Simulation summary

LDA run on delafossite CuAlO2 (space group R-3m), -1% uniaxial strain along [0001] (remark: doubtful) finished: reciprocal of the direction-averaged inverse hole effective mass = 2.532 m_0 [observed: unstrained CuAlO2 (delafossite 3R, R-3m): hole mass 0.9 m_e (single crystal, in the basal plane, 300 K, ARPES)]